Calculated properties

## iron (Im-3m, No. 229)
EAM (force field) results
volume: 11.6 Å³/atom
lab value: volume = 11.70 Å³/atom (8 K, diffraction)